First-principles data

Compound, Symmetry, System, experimental value, Theory, Remark, Result
zinc aluminate spinel, Fd3̄m, "neutral missing O atom, periodic cell with 28 atoms", -, DFT (LDA), -, mean outward relaxation of the nearest neighbours around the defect -0.092 angstrom; largest atomic shift in the host crystal 0.440 angstrom
SnGeSi₁₄, Amm2, -, -, hybrid DFT (HSE06), doubtful: it includes the strain energy of another functional's geometry, excess enthalpy over a mechanical mixture of Pmm2 GeSi₇ and Pmm2 SnSi₇ 3.447 meV per atom
MoSTe, R3m, "ultrathin sheet, 2L", -, RPBE, doubtful, ionization potential (IP) 3.26 eV
W₄Se₇Te, P3m1, -, -, HSEsol, -, calculated width of the largest electronic gap close to E_F 1.157 eV; calculated gap between the highest occupied and lowest unoccupied levels 1.157 eV
InGa₃N₄, P3m1, "Sn at the Ga position (site 3 of 3), substituted fraction x = 1/12", "In0.25Ga0.75N (alloy, wurtzite, P63mc): band gap 2.71 eV (film, spectroscopic ellipsometry)", DFT (r2SCAN), -, calculated width of the largest electronic gap close to E_F 0.845 eV; calculated gap between the highest occupied and lowest unoccupied levels 0.000 eV
zinc selenide (ZnSe), -, "(110) facet, film thickness 12.0 Å", "electron affinity 4.12 eV ((110) face, photoemission ionisation energy minus band gap)", DFT-PBEsol, -, conduction band minimum below the vacuum level 3.95 eV
Ge₂Si₃C₃Sn₂, P3m1, -, -, LAK, -, density of states within about 0.4 eV of the Fermi energy 0.060 states/eV per atom
NaLiNb₂O₆, R3, -, -, DFT (LDA), -, lattice constant a 5.229 angstrom; lattice constant c 14.45 angstrom; density 4.537 g cm⁻³; mean nearest-neighbour (NN) spacing 1.949 angstrom; average nearest-neighbor distance around Nb (CN = 6) 1.992 angstrom
Ru₃Rh, Imm2, -, -, PET-OMat-S (machine-learned potential), -, shear modulus (VRH average) 158.2 GPa; VRH Young's modulus 400.5 GPa; highest Γ-point phonon frequency of the simulation cell 252.3 cm⁻¹; alloy formation energy referenced to the P63/mmc phases of ruthenium and rhodium 4.306 meV per atom; isotropic Poisson ratio (VRH) 0.266; polycrystalline P-wave velocity 6.376 km/s
NbAsP(100) slab, C2/m, film thickness 4.0 Å, -, DFT (r2SCAN), -, density of states within about 0.2 eV of the Fermi energy 0.538 states/eV per atom
Hf2ZnHgO6, R3, -, -, MACE-MPA-0 (machine-learned potential), -, ΔH_f -2.53 eV/atom
AuCu3-type LuPd₃, -, "neutral missing Lu atom, Pd-rich environment, 32 atoms per supercell", -, DFT-PBE, doubtful: it includes the strain energy of another functional's geometry, energy of formation 1.66 eV
Co₂CSe(100) slab, Pmn2₁, film thickness 4.2 Å, -, DFT-PBE, -, density of states within about 0.2 eV of the Fermi energy 1.030 states/eV per atom
copper (Cu), -, "thin film exposing the (110) face, roughly 11 angstroms thick", -, DFT-PBEsol, -, lattice constant a 2.519 angstrom; b 3.562 angstrom; mean nearest-neighbour (NN) spacing 2.468 angstrom; distance between the outermost atomic planes 9.883 angstrom
MgZnSi₂O₆, R3, -, -, rigid-ion Morse (force field), -, C44 63.71 GPa; highest Γ-point phonon frequency of the simulation cell 920.5 cm⁻¹; isotropic Poisson ratio (VRH) 0.322; polycrystalline P-wave velocity 8.248 km/s; polycrystalline shear wave velocity 4.228 km/s; elastic Debye temperature θ_D 673.8 K
InAl₄GaN₆, Cm, -, -, PBE+D3(BJ), doubtful: it includes the strain energy of another functional's geometry, excess enthalpy over a mechanical mixture of Cm InGa₅N₆ and Cm InAl₅N₆ -3.698 meV per atom
Cs₃ScV₂O₈, P3̄m1, -, -, hybrid DFT (HSE06), -, calculated band gap 4.55 eV
hexagonal vanadium diboride, -, "Fe at the vanadium position, substituted fraction x = 1/8", -, r²SCAN+rVV10, doubtful, ΔE_sub 2.52 eV
CsLi₂AuS₂, C2/m, -, -, DFT-PBE, -, mean atomic volume 32.9 Å³ per atom
In₃NP₂(112̄0) slab, P3m1, film thickness 5.9 Å, -, HSE06+D3(BJ), -, conduction band minimum below the vacuum level 4.24 eV
Zr2GeSiS2, P-4m2, "neutral Zr vacancy, 24-atom cell, from the pure elements", -, DFT-PBEsol, -, energy of formation 4.48 eV
magnesium telluride (MgTe), F4̄3m, "neutral missing Te atom, periodic cell with 32 atoms", undoped MgTe (F-43m): band gap 3.6 eV, HSE06@PBE, -, calculated width of the largest electronic gap close to E_F 2.368 eV; calculated gap between the highest occupied and lowest unoccupied levels 2.368 eV
MgAg, R3̄m, "neutral C in an interstitial position, periodic cell with 32 atoms", -, DFT-PBEsol, -, largest atomic shift in the host crystal 0.151 angstrom
InAlN₂(112̄0) slab, R3m, film thickness 6.6 Å, -, PET-MAD-S 1.6 (machine-learned potential), -, γ_surf 1.59 J m⁻²
TiMoNi₄(110) slab, C2/m, film thickness 10.1 Å, -, DFT-PBEsol, -, work function 4.58 eV
Mn2IrGe, F-43m, -, -, PET-OMat-S (machine-learned potential), -, shear modulus (VRH average) 86.40 GPa; VRH Young's modulus 228.6 GPa; C11 297.1 GPa; C12 174.5 GPa; C44 108.7 GPa; isotropic Poisson ratio (VRH) 0.323
Pt2AuAg, C2/m, "(010) surface, 8.4 Å film", -, DFT (LDA), doubtful: it includes the strain energy of another functional's geometry, γ_surf 2.22 J m⁻²
Zn₂SnGeO₆, R3, -, -, DFT-PBE, -, low-frequency dielectric constant 17.4
WMoTe₄, P2₁/m, "Sb at the W position, substituted fraction x = 1/4", -, rVV10, -, ΔE_sub 1.58 eV
lead selenide (PbSe), Cmcm, "ultrathin sheet, 2L", PbSe (Fm-3m): electron affinity 4.2 eV, rev-vdW-DF2, -, conduction band minimum below the vacuum level 3.56 eV
rocksalt cadmium oxide, -, -, "a = 4.7 Å, density 8.27 g/cm³ (halite, calculated from molar volume)", DFT (r2SCAN), -, lattice constant a 4.706 angstrom; density 8.184 g cm⁻³; mean nearest-neighbour (NN) spacing 2.353 angstrom; shortest interatomic distance 2.353 angstrom
CdCl2-type NiCl2, R-3m, under -2% of biaxial strain in the (0001) plane, "unstrained NiCl2 (CdCl2 type, R-3m): ordered moment 2.11 μB (for Ni)", WC, -, maximum atom-resolved spin moment 1.447 μ_B